Computed values

DFT (PBE) predicts that the (111) face of fcc Al (t_film = 9.3 Å) has a work function of 4.03 eV. Measurements on it find a work function of 4.3 eV (single crystal, (111) face).

DFT (PBEsol) predicts that the (010) face of VMnB₂ (Amm2, No. 38) (t_film = 6.0 Å) has a work function of 4.63 eV.

DFT (PBE) predicts that a (11-20) film of YGa2 (about 8 Å thick, with B for the outermost Ga) has a work function of 2.97 eV.

PBE+D3(BJ) gives the (11-20) surface of AgAl (P-6m2) (5.9 Å film) a work function of 4.05 eV.

DFT (PBE) predicts that the (001) face of C11b MoSi₂ (t_film = 15.6 Å) has a work function of 4.46 eV. Experiment gives MoSi2 (I4/mmm) a work function of 4.73 eV.

DFT (PBEsol) predicts that the (112̄0) face of Hf₄CN₃ (R3̄m, No. 166) (t_film = 4.8 Å) has a work function of 3.65 eV.

DFT (PBE) gives the (112̄0) face of Sn₄C₃Ge (R3m, No. 160) (t_film = 5.7 Å) a work function of 4.33 eV.

DFT (PBEsol) predicts that a (11-20) film of ordered Hf₀.₅Zr₀.₅ (around 10 angstroms thick, outermost hafnium swapped out for gallium) has a work function of 3.67 eV.

DFT (PBEsol) gives the (100) surface of Ag2NiSn (P4/nmm) (8.3 Å film) a work function of 4.50 eV.

DFT (PBE) gives the (001) face of CoNi₃Si₄ (P2₁/m, No. 11) (t_film = 7.7 Å) a work function of 5.08 eV.

DFT (PBE) predicts that the (001) surface of Zr2GeSi3 (C2/m) (14.9 Å film) has a work function of 4.21 eV.

DFT (PBEsol) gives the (112̄0) face of TiP-type ZrAs (P6₃/mmc, No. 194) (t_film = 3.8 Å) a work function of 4.62 eV.

r2SCAN meta-GGA gives the (100) face of ordered MoAs₀.₅P₀.₅ (Pmn2₁, No. 31) (t_film = 5.0 Å) a work function of 4.64 eV.

DFT-LDA gives the (100) face of TiCuAl₄ (P4/nmm, No. 129) (t_film = 4.0 Å) a work function of 4.02 eV.

DFT (PBEsol) predicts that the (100) face of NbWSi₄ (Cmmm, No. 65) (t_film = 9.1 Å) has a work function of 4.25 eV.

DFT (PBEsol) predicts that the (001) face of CrB-type ScSi (Cmcm, No. 63) (t_film = 12.7 Å) has a work function of 3.74 eV.

DFT (PBEsol) gives the (100) surface of PdNiGeSi (Pmn21) (5.2 Å film) a work function of 4.52 eV.

r²SCAN+D3(BJ) gives the (11-20) surface of delta′-NbN (P63/mmc) (9.0 Å film) a work function of 3.86 eV. As measured, NbN (phase not stated) has a work function of 3.92 eV.

DFT (PBEsol) predicts that the (001) face of bcc Fe (Im3̄m, No. 229) (t_film = 7.1 Å) has a work function of 3.94 eV. When the (001) surface of Fe (Im-3m) is measured, the work function is 4.4 eV ((001) face, approximate value).

DFT (PBEsol) predicts that the (110) face of rocksalt TaC (Fm3̄m, No. 225) (t_film = 6.3 Å) has a work function of 4.27 eV. Experimentally, TaC (Fm-3m) has a work function of 3.8 eV.

DFT (PBEsol) predicts that a Bi substitutional on Se (Bi_Se) (next to 2 Ta and 1 Zr) in a sheet of HfZrTaSe₆ (1 in every 18 substituted) (remark: doubtful) has a work function of 4.87 eV.

DFT (PBEsol) predicts that the (112̄0) face of ordered Hg₀.₅Cd₀.₅ (R3̄m, No. 166) (t_film = 7.1 Å) has a work function of 4.18 eV.

HSE06 hybrid DFT predicts that the (001) face of alpha-SrSi₂ (t_film = 6.5 Å) has a work function of 3.48 eV.

DFT (PBEsol) gives a (111) film of PtSn₂ (thickness ≈ 11 Å) a work function of 4.20 eV.

DFT (PBEsol) predicts that a (10-10) film of TaMoN₂ (around 7 angstroms thick, outermost nitrogen swapped out for arsenic) has a work function of 4.89 eV.

r2SCAN meta-GGA predicts that the (010) face of MnP-type CrP (t_film = 7.5 Å) (remark: doubtful) has a work function of 4.58 eV.

DFT-LDA predicts that the (100) face of Fe₂GaAs (P2₁, No. 4) (t_film = 9.1 Å) (remark: doubtful) has a work function of 4.72 eV.

DFT (PBEsol) gives the (110) face of CoNiCu (I4mm, No. 107) (t_film = 7.0 Å) a work function of 4.84 eV.

DFT-LDA predicts that a sheet of SnCuO₂ (P4mm, No. 99) (3L) (remark: doubtful) has a work function of 4.93 eV.

DFT (PBE) gives the (110) face of FeNi₂ (I4/mmm, No. 139) (t_film = 5.3 Å) a work function of 4.70 eV.

DFT (PBEsol) gives the (110) face of Nb (Im3̄m, No. 229) (t_film = 14.0 Å) a work function of 4.23 eV. When it is measured, the work function is 4.63 eV ((110) face).

DFT (PBE) gives the (112̄0) face of ordered Zr₀.₅Ti₀.₅N (P6̄m2, No. 187) (t_film = 6.2 Å) a work function of 3.52 eV.